Q: What does DFT (PBEsol) give for Gd2Au2GaBi [#187]?
A: The net spin moment is 2.42 μ_B/atom.

Q: What does DFT (PBE) give for VWO5 [#25] (+4.5% equibiaxial strain in (001))?
A: The net spin moment is 0.10 μ_B/atom.

Q: What does RPBE give for Li2MnF6 [#136]?
A: The net spin moment is 0.33 μ_B/atom.

Task: estimate the DFT (PBEsol) result for MnIrSi [#62] (cell parameters taken from MnCoSi).
Answer: net spin moment 0.74 μ_B/atom

Q: What does PBE+U give for Ba3Nb2CrO9 [P-3m1]?
A: The net spin moment is 0.13 μ_B/atom.

Q: What does DFT-LDA give for FeCoPtNi [#47] (-1.6% equibiaxial strain in (010))?
A: The net spin moment is 1.34 μ_B/atom.
As measured, unstrained Fe0.25Co0.25Ni0.25Pt0.25 (alloy, Fm-3m) has a saturation moment per atom of 1.456 μB (50 K, isothermal magnetization curve).

Task: estimate the PBE0 result for Suzuki-type Na6MnCl8 (under uniaxial strain of +3% in the [110] direction).
Answer: net spin moment 0.33 μ_B/atom

Task: estimate the DFT (PBEsol) result for Y2MnCrO6 [#187].
Answer: net spin moment 0.70 μ_B/atom

Task: estimate the DFT (PBEsol) result for VPtSi [#216] (cell parameters taken from VNiSi).
Answer: net spin moment 0.28 μ_B/atom

Q: What does PBE+U give for RbBaNiO3 [#64]?
A: The net spin moment is 0.00 μ_B/atom.

Q: What does PW91 give for Y2CoO4 [#139] (4 GPa)?
A: The net spin moment is 0.19 μ_B/atom.

Task: estimate the DFT-LDA result for ScMn2AlC [#123] (collinear AFM, moments changing sign from one (001) plane to the next).
Answer: net spin moment 0.00 μ_B/atom